DFT results

cubic O1 Pb3 Sn1 (space group Pm-3m) by MACE-MPA-0 (machine-learned potential) => bulk modulus 64 GPa
trigonal Al2 In1 N4 Sc1 (space group P3m1), biaxially strained by -0.75% in the (11-20) plane by HSE06 => calculated smallest direct gap 2.743 eV
rhombohedral Mg3 O8 Si2 Zn1 (space group R-3m) by PBEsol+D3(BJ) => hole mass (harmonic mean over directions) 1.364 m_e
trigonal cadmium dichloride (space group P-3m1) by r²SCAN+D3(BJ) => static permittivity 6.4
In2Ga2SeTe3 (space group Pmm2) by PBEsol => longest distance from Ga to its first shell of neighbours 2.996 Å
TiGeO4 (space group P21/c), -3% uniaxial strain along [100] by PBEsol => longest distance from O to its first shell of neighbours 1.958 Å, mean transverse strain 0.984 %
Zr4Si3Ge (space group P2/m) by PBE => energy of formation -0.58 eV/atom
CsCl-type CaCd by PET-OMat-S (machine-learned potential) => energy of formation -0.36 eV/atom
hexagonal delafossite copper scandium oxide by rigid-ion Morse (force field) => volume 12.7 Å³/atom; vs lab value: volume 12.77 Å³/atom (50 K, diffraction)
triclinic Hf1 Mg4 N8 Si2 Sn1 (space group P1) by revTPSS => calculated smallest direct gap 2.779 eV
Pb3F5I (space group Cmc21), +1.2% shear strain between [010] and [100] by r²SCAN => hole mass (harmonic mean over directions) 1.611 m_e, energy relative to the unstrained cell -0.010 meV/atom, shear stress 0.030 GPa
rhombohedral Pt1 Ru1 (space group R-3m), +1% (0001) biaxial strain, out-of-plane dimension fixed by r²SCAN (remark: without LO-TO splitting) => top optical phonon 202 cm-1